Calculated properties

r²SCAN gives Cu3Au-type Mn3Ge a unit-cell parameter a of 3.784 angstrom, a mass density of 7.279 g cm⁻³ and a mean distance to the closest neighbouring atom of 2.675 angstrom. In the lab, it shows a = 3.802 Å (powder, X-ray Rietveld refinement).
r²SCAN predicts that 2H-InAs (biaxial ε∥ = -3%, (0001) plane) has a unit-cell parameter a of 4.182 angstrom, a lattice parameter c of 7.199 angstrom, a mass density of 5.779 g cm⁻³, a mean distance to the closest neighbouring atom of 2.599 angstrom, a minimum first-shell distance around In of 2.599 angstrom and a distance from In to its farthest first-shell neighbor of 2.638 angstrom. Experimentally, unstrained InAs (F-43m) has a density of 5.5 g/cm³ (solid at its melting point). Experimentally, unstrained InAs (wurtzite, P63mc) has a = 4.274 Å.
r²SCAN predicts that O6 S1 Sb2 [C2/c] (biaxial ε∥ = -1.5%, (010) plane) has a unit-cell parameter a of 13.05 angstrom, a mass density of 4.877 g cm⁻³, a mean distance to the closest neighbouring atom of 1.702 angstrom, a minimum first-shell distance around Sb of 1.980 angstrom, a distance from Sb to its farthest first-shell neighbor of 2.164 angstrom and an ε⊥ (normal to the (010) plane) of 1.626 %. Measurements on unstrained O6 S1 Sb2 (phase not stated) find a density of 4.89 g/cm³ (listed as specific gravity).
r²SCAN gives Mg4 Se3 Te1 [Cm] (+1% uniaxial deformation along [010]) a unit-cell parameter a of 15.75 angstrom, a length of lattice vector b of 4.357 angstrom, a lattice parameter c of 7.423 angstrom, a mass density of 3.407 g cm⁻³, a mean distance to the closest neighbouring atom of 2.604 angstrom and a minimum first-shell distance around Mg of 2.568 angstrom.
HSE06 gives Ca3 Pb1 Sn2 Te6 [C2/m] (biaxial ε∥ = -0.5%, (001) plane) a unit-cell parameter a of 14.25 angstrom, a length of lattice vector b of 6.367 angstrom, a lattice parameter c of 9.089 angstrom, a mass density of 5.651 g cm⁻³, a mean distance to the closest neighbouring atom of 3.172 angstrom and a minimum first-shell distance around Te of 3.156 angstrom.
r²SCAN predicts that Ca2 Se3 Sn1 [P-3m1] has a unit-cell parameter a of 4.225 angstrom, a lattice parameter c of 10.44 angstrom, a mass density of 4.482 g cm⁻³ and a mean distance to the closest neighbouring atom of 2.986 angstrom.
HSE06 predicts that Cl3 Mn1 Na1 [R-3] has a unit-cell parameter a of 6.628 angstrom, a lattice parameter c of 18.74 angstrom, a mass density of 2.575 g cm⁻³, a mean distance to the closest neighbouring atom of 2.575 angstrom, a minimum first-shell distance around Cl of 2.530 angstrom and a distance from Cl to its farthest first-shell neighbor of 2.915 angstrom. Experiment gives it a = 6.591, c = 18.627 Å (ilmenite type, single crystal, single-crystal X-ray diffraction) and a density of 2.62 g/cm³ (ilmenite type, 293 K, immersion in toluene).
r2SCAN+rVV10 predicts that H2 S2 Sr1 [P-3m1] has a unit-cell parameter a of 4.625 angstrom, a lattice parameter c of 5.829 angstrom, a mass density of 2.365 g cm⁻³ and a mean distance to the closest neighbouring atom of 1.674 angstrom.
r²SCAN predicts that Cr1 Cu1 Ga2 Rh4 [P4/mmm] (under an applied pressure of 2.5 GPa) has a unit-cell parameter a of 4.188 angstrom, a lattice parameter c of 5.984 angstrom, a mass density of 10.54 g cm⁻³, a mean distance to the closest neighbouring atom of 2.573 angstrom, a minimum first-shell distance around Cu of 2.575 angstrom and a distance from Cu to its farthest first-shell neighbor of 2.575 angstrom.
r²SCAN gives Ba2 S3 Sr1 [Immm] a unit-cell parameter a of 4.444 angstrom, a length of lattice vector b of 6.317 angstrom, a lattice parameter c of 13.38 angstrom, a mass density of 4.053 g cm⁻³ and a mean distance to the closest neighbouring atom of 3.109 angstrom.
r²SCAN predicts that monoclinic AlNbO4 [C2/m] (biaxial ε∥ = +2%, (001) plane) has a unit-cell parameter a of 12.38 angstrom, a length of lattice vector b of 3.842 angstrom, a lattice parameter c of 6.418 angstrom, a mass density of 4.208 g cm⁻³, a mean distance to the closest neighbouring atom of 1.869 angstrom and a minimum first-shell distance around O of 1.793 angstrom. In experiments on AlNbO4 (C2/m), a = 12.156, b = 3.735, c = 6.489 Å (X-ray powder diffraction, on the paper's own axes).
r²SCAN predicts that C1 Si3 [Imm2] has a unit-cell parameter a of 3.414 angstrom, a length of lattice vector b of 11.52 angstrom, a lattice parameter c of 6.092 angstrom, a mass density of 2.670 g cm⁻³, a mean distance to the closest neighbouring atom of 2.001 angstrom and a minimum first-shell distance around Si of 1.992 angstrom.
r²SCAN gives Ga1 In3 S3 Te1 [Pm] (biaxial ε∥ = +1.5%, (001) plane) a unit-cell parameter a of 4.970 angstrom, a length of lattice vector b of 4.063 angstrom, a lattice parameter c of 10.63 angstrom, a mass density of 4.936 g cm⁻³, a mean distance to the closest neighbouring atom of 2.514 angstrom and a minimum first-shell distance around Ga of 2.325 angstrom.
r²SCAN predicts that Pb5C4Ge [I-4m2] (-0.5% biaxial strain in the (001) plane) has a unit-cell parameter a of 3.825 angstrom, a lattice parameter c of 28.79 angstrom, a mass density of 9.121 g cm⁻³, a mean distance to the closest neighbouring atom of 2.356 angstrom, a minimum first-shell distance around C of 2.312 angstrom and a distance from C to its farthest first-shell neighbor of 2.336 angstrom.
HSE06 gives Cu2CdGeS2Se2 [Fmm2] a unit-cell parameter a of 7.958 angstrom, a length of lattice vector b of 8.022 angstrom, a lattice parameter c of 10.87 angstrom, a mass density of 5.111 g cm⁻³, a mean distance to the closest neighbouring atom of 2.342 angstrom and a minimum first-shell distance around S of 2.258 angstrom.
r²SCAN gives In3 Pd2 [P-3m1] (+1% uniaxial deformation along [11-20]) (remark: doubtful: the k-mesh, or the interpolation on it, may be too coarse) a unit-cell parameter a of 4.546 angstrom and a lattice parameter c of 5.559 angstrom. Experiment gives unstrained In3 Pd2 (P-3m1) a = 4.537, c = 5.508 Å.
r2SCAN+D3(BJ) gives As4 Se3 [R-3m] (under an applied pressure of 3 GPa) a unit-cell parameter a of 3.730 angstrom, a lattice parameter c of 37.08 angstrom, a mass density of 5.983 g cm⁻³, a mean distance to the closest neighbouring atom of 2.594 angstrom, a minimum first-shell distance around As of 2.510 angstrom and a distance from As to its farthest first-shell neighbor of 2.756 angstrom.
HSE06 gives Mg6 O8 Ti1 [Fm-3m] a unit-cell parameter a of 8.423 angstrom, a mass density of 3.575 g cm⁻³, a mean distance to the closest neighbouring atom of 2.031 angstrom, a minimum first-shell distance around O of 1.945 angstrom and a distance from O to its farthest first-shell neighbor of 2.112 angstrom.
HSE06 predicts that Nb1 O3 Tl1 [P4mm] has a unit-cell parameter a of 3.804 angstrom, a lattice parameter c of 5.723 angstrom, a mass density of 6.922 g cm⁻³ and a mean distance to the closest neighbouring atom of 2.068 angstrom.
HSE06 gives Ca5 O6 V1 [C2/m] (remark: not the ground state) a unit-cell parameter a of 5.771 angstrom, a length of lattice vector b of 9.995 angstrom, a lattice parameter c of 5.762 angstrom, a mass density of 3.681 g cm⁻³, a mean distance to the closest neighbouring atom of 2.308 angstrom and a conventional unit cell angle β of 109.5 deg.
PBEsol predicts that CuAlCl4 [I-4] has a unit-cell parameter a of 5.473 angstrom, a lattice parameter c of 9.873 angstrom, a mass density of 2.609 g cm⁻³ and a mean distance to the closest neighbouring atom of 2.181 angstrom.
HSE06 gives AgAlS2 [P3m1] a unit-cell parameter a of 3.519 angstrom, a lattice parameter c of 6.858 angstrom, a mass density of 4.492 g cm⁻³ and a mean distance to the closest neighbouring atom of 2.413 angstrom. Experiment gives it a = 3.5, c = 6.84 Å (diffraction). Experiment gives AgAlS2 (chalcopyrite, I-42d) a density of 3.94 g/cm³.
HSE06 predicts that Cd2Zn3SSe4 [R3m] (-4.5% biaxial strain in the (11-20) plane) has a unit-cell parameter a of 4.022 angstrom, a lattice parameter c of 48.36 angstrom, a mass density of 5.426 g cm⁻³, a mean distance to the closest neighbouring atom of 2.419 angstrom, a minimum first-shell distance around S of 2.299 angstrom and a distance from S to its farthest first-shell neighbor of 2.504 angstrom.
PBEsol gives Ba2Ga3Sn [Pmm2] a unit-cell parameter a of 4.479 angstrom, a length of lattice vector b of 5.047 angstrom, a lattice parameter c of 7.766 angstrom, a mass density of 5.700 g cm⁻³ and a mean distance to the closest neighbouring atom of 2.872 angstrom.
r²SCAN predicts that Cu2 Ge1 Te4 Zn1 [I-4] has a unit-cell parameter a of 6.023 angstrom, a lattice parameter c of 11.99 angstrom, a mass density of 5.921 g cm⁻³, a mean distance to the closest neighbouring atom of 2.580 angstrom and an avg. distance from Te to its 4 NNs of 2.605 angstrom. As measured, Cu2 Ge1 Te4 Zn1 (stannite, I-42m) has a density of 6.067 g/cm³ (300 K, X-ray).
r2SCAN+D3(BJ) gives S1 V2 [P4/nmm] a unit-cell parameter a of 3.064 angstrom, a lattice parameter c of 8.812 angstrom, a mass density of 5.378 g cm⁻³, a mean distance to the closest neighbouring atom of 2.396 angstrom and an avg. distance from S to its 5 NNs of 2.382 angstrom.
r²SCAN predicts that Mo1 O2 [Fm-3m] has a unit-cell parameter a of 4.924 angstrom, a mass density of 7.119 g cm⁻³, a mean distance to the closest neighbouring atom of 2.132 angstrom and an avg. distance from Mo to its 8 NNs of 2.132 angstrom. As measured, Mo1 O2 (monoclinic, P21/c) has a density of 6.34 g/cm³.
HSE06 gives Cu1 O6 V2 [P-1] (-0.5% uniaxial deformation along [001]) a unit-cell parameter a of 3.601 angstrom, a length of lattice vector b of 5.063 angstrom, a lattice parameter c of 6.760 angstrom, a mass density of 3.686 g cm⁻³, a mean distance to the closest neighbouring atom of 1.718 angstrom and a minimum first-shell distance around V of 1.629 angstrom. Experiment gives Cu1 O6 V2 (P-1) a = 3.543 Å (diffraction, on the paper's own axes).
r²SCAN predicts that wulfenite (PbMoO4) [I41/a] (under an applied pressure of 9 GPa) has a unit-cell parameter a of 5.321 angstrom, a lattice parameter c of 11.50 angstrom, a mass density of 7.488 g cm⁻³, a mean distance to the closest neighbouring atom of 1.893 angstrom, a minimum first-shell distance around Pb of 2.510 angstrom and a distance from Pb to its farthest first-shell neighbor of 2.535 angstrom. When PbMoO4 (tetragonal 4/m, I41/a) at ambient pressure is measured, the density is 6.95 g/cm³ (single crystal). When PbMoO4 (wulfenite, I41/a) at ambient pressure is measured, a = 5.435, c = 12.11 Å.
r²SCAN gives InGaAl2P4 [Cm] (-1.5% biaxial strain in the (001) plane) a unit-cell parameter a of 12.89 angstrom, a length of lattice vector b of 3.881 angstrom, a lattice parameter c of 6.898 angstrom, a mass density of 3.534 g cm⁻³, a mean distance to the closest neighbouring atom of 2.367 angstrom and a minimum first-shell distance around In of 2.496 angstrom.
HSE06 predicts that In2Ga4NP4As [P1] (+0.5% biaxial strain in the (100) plane) has a unit-cell parameter a of 6.662 angstrom, a length of lattice vector b of 6.711 angstrom, a lattice parameter c of 7.470 angstrom, a mass density of 4.824 g cm⁻³, a mean distance to the closest neighbouring atom of 2.238 angstrom and a minimum first-shell distance around As of 2.406 angstrom.
r²SCAN predicts that Au1 Nb1 Ta2 [P4/mmm] has a unit-cell parameter a of 3.373 angstrom, a lattice parameter c of 6.241 angstrom, a mass density of 15.24 g cm⁻³, a mean distance to the closest neighbouring atom of 2.833 angstrom and an avg. distance from Ta to its 14 NNs of 3.038 angstrom.